Simulation summary

[DFT-PBEsol] Ti5Pd (Cmmm), Ta substituting for Ti (site 2 of 3), 1 in 20: density of states within about 0.4 eV of the Fermi level = 1.433 states/eV per atom
[r2SCAN+rVV10+SOC] Ti4Zn (I4/mmm): density of states within about 0.4 eV of the Fermi level = 1.144 states/eV per atom
[DFT (r2SCAN)] MoRu4Ni3 (Pmm2), Fe substituting for Ru (next to 4 Mo, 4 Ni and 4 Ru), 1 in 16: density of states within about 0.4 eV of the Fermi level = 1.115 states/eV per atom, spin polarisation near the Fermi level = 0.12 %, net spin moment of the cell = 1.696 μB, largest spin moment on one atom = 2.656 μB
[r2SCAN-L] Sc2RhGa8 (Cmmm), neutral Ga vacancy (site 3 of 3), 33-atom cell: density of states within about 0.4 eV of the Fermi level = 0.356 states/eV per atom
[HSE06+D3(BJ)] Hf2TiTe6 (P-31m): density of states within about 0.4 eV of the Fermi level = 0.228 states/eV per atom
[hybrid DFT (HSE06)] Ru2BiScO6 (R3), Mg replacing Sc (Mg_Sc), 1 out of 4 (remark: doubtful: the average over energy may be far from the value at the Fermi level itself, and can even change the other way): density of states within about 0.4 eV of the Fermi level = 0.399 states/eV per atom
[DFT-PBEsol] GaNiFe2 (I4/mmm), Si replacing Ga (Si_Ga), 1 out of 9: density of states within about 0.4 eV of the Fermi level = 0.819 states/eV per atom, spin polarisation near the Fermi level = -16.34 %, net spin moment of the cell = 39.99 μB, largest spin moment on one atom = 2.177 μB
[DFT-PBEsol] SnAg2Pd9 (P4/mmm): density of states within about 0.4 eV of the Fermi level = 0.846 states/eV per atom
[DFT (r2SCAN)] Cu3Au-type Ni3Mn: density of states within about 0.4 eV of the Fermi level = 0.658 states/eV per atom, spin polarisation near the Fermi level = -19.96 %, largest spin moment on one atom = 3.559 μB [measured: ordered moment 3.5 μB (for Mn, roughly)]
[MS0] NiCoY2B2N2 (P-4m2), neutral Y monovacancy (V_Y), supercell size: 32 atoms: density of states within about 0.4 eV of the Fermi level = 0.222 states/eV per atom
[DFT (r2SCAN)] In4Se3S2 (C2/m), Sb replacing Se (Sb_Se) (5-fold site), dopant: Sb, 16.7%: density of states within about 0.4 eV of the Fermi level = 0.221 states/eV per atom
[hybrid DFT (HSE06)] CrTi3Zr2N6 (Amm2), neutral N monovacancy (V_N) (site 3 of 6), supercell size: 24 atoms: density of states within about 0.4 eV of the Fermi level = 0.269 states/eV per atom, spin polarisation near the Fermi level = -1.97 %, net spin moment of the cell = 5.922 μB, largest spin moment on one atom = 2.757 μB
[DFT-PBEsol] Pb3ZnS4 (Pm-3m): density of states within about 0.4 eV of the Fermi level = 0.177 states/eV per atom, shear modulus (Hill average) = 33.13 GPa, Young's modulus (Hill average) = 84.64 GPa, Poisson's ratio (Hill average) = 0.278, longitudinal speed of sound in a polycrystal = 3.909 km/s, transverse speed of sound in a polycrystal = 2.169 km/s
[r2SCAN+rVV10] manganese aluminum (MnAl) (Pm-3m), Co replacing Al (Co_Al), 1 out of 16: density of states within about 0.4 eV of the Fermi level = 0.508 states/eV per atom, spin polarisation near the Fermi level = -34.04 %, net spin moment of the cell = 54.57 μB, largest spin moment on one atom = 3.473 μB
[DFT (r2SCAN)] Ni2CoV3Si3 (P3m1), neutral Si-on-Ni antisite defect (Si_Ni) (next to 1 Si and 7 V), supercell size: 36 atoms: density of states within about 0.4 eV of the Fermi level = 0.663 states/eV per atom
[DFT (r2SCAN)] Ga4PtIr3 (P4/mmm), Ge replacing Ga (Ge_Ga) (14-fold site), 1 out of 16: density of states within about 0.4 eV of the Fermi level = 0.241 states/eV per atom
[HSEsol] ZnMoTa2 (P4/mmm), neutral Zn-on-Ta antisite defect (Zn_Ta), supercell size: 32 atoms: density of states within about 0.4 eV of the Fermi level = 0.452 states/eV per atom
[hybrid DFT (HSE06)] Ga5Cu6Sc3 (C2/m): density of states within about 0.4 eV of the Fermi level = 0.387 states/eV per atom
[BEEF-vdW] Ti3NbO8 (Cm): density of states within about 0.4 eV of the Fermi level = 0.588 states/eV per atom
[DFT (LDA)] A15 PtV3 (Pm-3n), Pb replacing Pt (Pb_Pt), 1 out of 8: density of states within about 0.4 eV of the Fermi level = 1.221 states/eV per atom
[DFT-PBEsol] Al3N2As (P63mc): density of states within about 0.4 eV of the Fermi level = 0.155 states/eV per atom
[DFT-PBEsol] Sn3Ge7C2 (Cm), Sb substituting for Sn (site 1 of 3), 1 in 9: density of states within about 0.4 eV of the Fermi level = 0.203 states/eV per atom
[MS0] Ga5Zn3Sr2 (P-4m2), neutral Sr monovacancy (V_Sr), supercell size: 30 atoms: density of states within about 0.4 eV of the Fermi level = 0.358 states/eV per atom
[DFT (r2SCAN)] Ba4Zn3Ge (Pmm2), Al substituting for Ge, 1 in 4: density of states within about 0.4 eV of the Fermi level = 0.817 states/eV per atom